r2SCAN gives a (100)-oriented surface of Sr$_2$CuO$_2$ClI (No. 107) (9.9 Å slab) a surface energy of 0.86 J/m2.

PET-OMat-S (machine-learned potential) predicts that S$_\text{I}$ (4-fold site) in monoclinic europium(II) iodide (1 out of 16) has a substitution energy of 0.04 eV.

r2SCAN predicts that K2PtCl6-type rubidium hafnium chloride has a formation energy of -2.30 eV/atom.

r2SCAN predicts that Pb$_\text{Nb}$ (12-fold site) in Nb$_5$Te$_4$ (No. 87) (1 out of 15) has a substitution energy of 2.44 eV.

r²SCAN+D3(BJ) predicts that the (10-11) surface of Rh2AgSn4 (R-3m) (10.9 Å film) has a surface energy of 1.15 J/m2.

optB88-vdW gives theta-tantalum nitride a density of states within about 0.2 eV of the Fermi level of 0.031 states/eV per atom.

PBEsol+D3 gives Lu2Si2O7 (P21/c) a mean electron effective mass of 0.45 m_e.

PET-OMat-S (machine-learned potential) predicts that SrCaRuCuZn$_6$ (No. 8) has a volume of 20.9 Å³/atom.

SevenNet-l3i5 (machine-learned potential) gives neutral V$_\text{P}$ in SrLaPSe (No. 160) (28-atom cell, chemical potentials of the pure elements) a formation energy of 2.85 eV.

optB88-vdW predicts that S$_\text{N}$ (next to 3 Mo and 3 V) in TiVMo$_2$N$_4$ (No. 187) (1 out of 16) (remark: doubtful: it includes the strain energy of another functional's geometry) has a substitution energy of 1.80 eV.

PBEsol predicts that Cd$_3$Zn$_2$Se$_3$TeS (No. 8) has a hole mass (harmonic mean over directions) of 0.485 m_e and an energy of mixing from Cd3Zn2Se3Te2 and Cd3Zn2Se3S2 in the Cm structure of 11.14 meV/atom.

As measured, V3S4 (C2/m) has a = 12.599, b = 3.282, c = 5.867 Å (diffraction, on the paper's own axes). r2SCAN predicts that V3S4 (C2/m) has a lattice constant a of 12.67 Å, a lattice constant b of 3.264 Å, a lattice constant c of 5.838 Å, a density of 4.274 g/cm³, a mean distance to the nearest neighbour of 2.356 Å and a β of the conventional cell of 115.3 °.

SevenNet-0 (machine-learned potential) predicts that a neutral Rh vacancy in Ba5RhAu2 (Pbam) (32-atom cell, from the pure elements) has a formation energy of 0.59 eV.

HSE06 gives ThTlAuSeS$_2$ (No. 63) an onset of strong absorption (10 per μm) of 2.922 eV, a reflectance at 589 nm of 28.04 %, a refractive index at 589 nm of 3.251, an extinction coefficient at 589 nm of 0.000, a refractive index at 193 nm of 1.806 and an extinction coefficient at 193 nm of 1.961.

r2SCAN predicts that the (11-20) surface of V2IrC (P63/mmc) (5.6 Å film) has a surface energy of 3.30 J/m2.

HSE06 predicts that a (110)-oriented surface of Cs$_2$NaTiF$_6$ (No. 225) (6.2 Å slab) has a calculated band gap of 2.54 eV.

HSE06 predicts that MgB$_2$C$_2$ (No. 58) has a volume of 9.2 Å³/atom.

r2SCAN predicts that Lu$_\text{Sr}$ in Sr$_2$MgTeO$_6$ (No. 12) (1 out of 6) has a lattice constant a of 9.721 Å, a lattice constant b of 5.615 Å, a lattice constant c of 5.633 Å, a mean distance from the doped site to its 12 nearest neighbours of 2.757 Å and a change in volume per atom of 0.800 %.

HSE06 predicts that Sc5Si3 (I4/mcm) has a density of states within about 0.4 eV of the Fermi level of 0.657 states/eV per atom.

HSE06 gives a neutral S vacancy (site 1 of 7) in TaMo3S7Te (P3m1) (36-atom cell, from the pure elements) (remark: doubtful: it includes the strain energy of another functional's geometry) a formation energy of 2.76 eV.

PBEsol predicts that In$_\text{Al}$ (site 2 of 2) in NbPt$_{12}$Al$_3$ (No. 123) (1 out of 6) has a density of states within about 0.4 eV of the Fermi level of 0.459 states/eV per atom.

WC gives SrGa$_2$Al (No. 62) (remark: doubtful: it includes the strain energy of another functional's geometry) a formation energy of -0.48 eV/atom.

LDA predicts that Ba$_2$MgB$_2$S$_6$ (No. 12) has a mean electron effective mass of 0.68 m_e.

LDA gives a neutral V-on-Ru antisite in V6RuPd (Pm-3) (32-atom cell, from the pure elements) (remark: doubtful: it includes the strain energy of another functional's geometry) a formation energy of 0.97 eV.

r2SCAN gives a (11$\bar{2}$0)-oriented surface of InAu$_2$SbBi$_2$ (No. 160) (4.7 Å slab) an ionization energy of 4.23 eV.

r2SCAN gives Ti6NiAg3Al2 (I4mm) a density of 6.274 g/cm³, a mean distance to the nearest neighbour of 2.738 Å, a lattice constant a of 3.992 Å, a lattice constant c of 24.03 Å, a mean distance from Ni to its 13 nearest neighbours of 2.868 Å and a mean distance from Ag to its 13 nearest neighbours of 2.933 Å.

r2SCAN gives Au2PdSn (I-4m2) a formation energy of -0.17 eV/atom.

HSE06 gives neutral Zr$_\text{Al}$ in Zr$_5$AlSn$_2$ (No. 15) (32-atom cell, chemical potentials of the pure elements) (remark: doubtful: it includes the strain energy of another functional's geometry) a formation energy of 2.86 eV.

WC gives AuAl (No. 140) a density of states within about 0.4 eV of the Fermi level of 0.262 states/eV per atom.

HSE06 gives Sn$_\text{Ge}$ (site 1 of 5) in VMo$_3$Ge$_5$Si$_3$ (No. 6) (1 out of 10) a density of states within about 0.4 eV of the Fermi level of 0.207 states/eV per atom.

HSE06 predicts that Bi$_\text{Ge}$ in BaSrGeSe$_4$ (No. 11) (1 out of 4) (remark: doubtful: it includes the strain energy of another functional's geometry) has a substitution energy of 1.88 eV.

vdW-DF gives Nb$_4$C$_2$SiGe (No. 187) a density of states within about 0.4 eV of the Fermi level of 0.397 states/eV per atom.